Calculated properties

Calculations on rhombohedral SnGeBi₂Se₅ (R3m, no. 160) with optB86b-vdW yield an average volume per atom of 27.8 A^3/atom.
With HSE03, we obtain for rhombohedral In₂GeS (R3̄m, no. 166) (same cell size and shape as In₂SiS) a theoretical band gap of 0.00 eV.
With r2SCAN meta-GGA, we obtain for orthorhombic Fe₂CaSi₂ (Fmmm, no. 69) a D(E) averaged from about 0.4 eV below to about 0.4 eV above EF of 0.512 states/eV per atom, a spin polarization ratio near the Fermi energy of 11.71 % and a maximum local spin moment of 2.282 μ_B.
As measured, SnO2 (P42/mnm) has a volume of 11.91 Å³/atom (diffraction). Calculations on cubic tin dioxide (Pa3̄, no. 205) with MACE-MPA-0 (machine-learned potential) yield an average volume per atom of 11.4 A^3/atom.
With r2SCAN meta-GGA, we obtain for monoclinic Zn₅Se₃STe (Cm, no. 8) a shortest center-to-vertex distance in the S coordination polyhedron of 2.346 Å and a first-shell S bond distance (max.) of 2.387 Å.
With HSE06 hybrid DFT, we obtain for tetragonal PbSiAs₂ (I4̄2d, no. 122) (remark: without LO-TO splitting) an ω_max(Γ) of 410 cm^-1.
With GGA-PBEsol, we obtain for orthorhombic GaBNSb (Pmc2₁, no. 26) (remark: without LO-TO splitting) an ω_max(Γ) of 1161 cm^-1.
With DFT-LDA, we obtain for rhombohedral Cu₃VY₂ (R3̄m, no. 166) (same cell size and shape as Y₂VIr₃) a D(E) averaged from about 0.2 eV below to about 0.2 eV above EF of 1.148 states/eV per atom, a spin polarization ratio near the Fermi energy of 5.47 % and a maximum local spin moment of 2.158 μ_B.